Calculated properties

Within DFT-LDA, antiperovskite Y3TlC (space group Pm-3m, #221) is found to have a volume per atom of 22.2 A^3/atom.
Within DFT (PBEsol), AlB6N4P3 (space group R3m, #160) (+1.5% equibiaxial strain in (0001)) is found to have a volume per atom of 9.2 A^3/atom.
Rb2TiCl4Br2 (space group I4/mmm, #139) (+2.4% equibiaxial strain in (001)) was studied in r2SCAN meta-GGA, where its volume per atom equals 30.2 A^3/atom.
Within PBEsol+U, MgCu2SiO3Se (space group Cm) is found to have a volume per atom of 13.8 A^3/atom.
Within r2SCAN meta-GGA, Heusler TiCo2Sn is found to have a volume per atom of 13.9 A^3/atom. As measured, TiCo2Sn (Fm-3m) has a volume of 13.96 Å³/atom (diffraction).
Within TM, ScHf2Rh3 (space group P4/mmm, #123) is found to have a volume per atom of 16.8 A^3/atom.
Within DFT (PBEsol), Hf2Ga (space group I4/mmm, #139) is found to have a volume per atom of 19.3 A^3/atom. In the lab, Hf2Ga (I4/mcm) shows a volume of 19.74 Å³/atom (diffraction).
Li2TlI3 (space group P-4m2, #115) (at p = 4 GPa) was studied in SCAN, where its volume per atom equals 29.5 A^3/atom.
Within DFT (PBEsol), Yb6NbO12 (space group R-3, #148) (remark: doubtful: two programs disagree under PBEsol) is found to have a volume per atom of 12.7 A^3/atom.
Within r2SCAN meta-GGA, Ga2Al2PBi3 (space group P3m1, #156) is found to have a volume per atom of 28.8 A^3/atom.
LaHI2 (space group R3m, #160) was studied in PET-MAD-S 1.6+D3(BJ) (machine-learned potential), where its volume per atom equals 30.0 A^3/atom.
BaSiN2 (space group I-42d) (+1.6% biaxial strain in the (110) plane) was studied in PET-OMat-S (machine-learned potential), where its volume per atom equals 15.0 A^3/atom. When unstrained BaSiN2 (Cmce) is measured, the volume is 15.09 Å³/atom (150 K, diffraction).
K2OsO2BrCl3 (space group Fmm2, #42) was studied in DFT-LDA, where its volume per atom equals 21.6 A^3/atom.
LiPbNO (space group R3m, #160) was studied in DFT-LDA, where its volume per atom equals 14.0 A^3/atom.
Within r2SCAN+rVV10, Co3PtMn4 (space group Im-3m, #229) is found to have a volume per atom of 12.4 A^3/atom.
Within r2SCAN meta-GGA, CuInPbTe3Se (space group P1, #1) is found to have a volume per atom of 32.6 A^3/atom.
WSeTe (space group Cm, #8) was studied in r2SCAN+rVV10, where its volume per atom equals 23.2 A^3/atom.
BaCN2 (space group R-3m) (+0.5% biaxial strain in the (0001) plane) was studied in PET-OMat-S (machine-learned potential), where its volume per atom equals 21.2 A^3/atom.
Within PET-OMat-S (machine-learned potential), MnCoZn4 (space group P4/mmm, #123) (-3% axial strain in the [100] direction) is found to have a volume per atom of 13.3 A^3/atom.
Within HSE06 hybrid DFT, Bi2AsSe (space group C2/m, #12) is found to have a volume per atom of 27.1 A^3/atom.
Within HSE06 hybrid DFT, Sr2H2BrI (space group P4mm, #99) is found to have a volume per atom of 24.7 A^3/atom.
CaAgSi3 (space group I4mm, #107) was studied in r2SCAN+SOC, where its volume per atom equals 18.7 A^3/atom.
Y2ScPt6Pd3 (space group C2/m, #12) was studied in DFT (PBEsol), where its volume per atom equals 16.3 A^3/atom.
Zr6C5 (space group C2/m) was studied in r2SCAN+SOC, where its volume per atom equals 14.3 A^3/atom.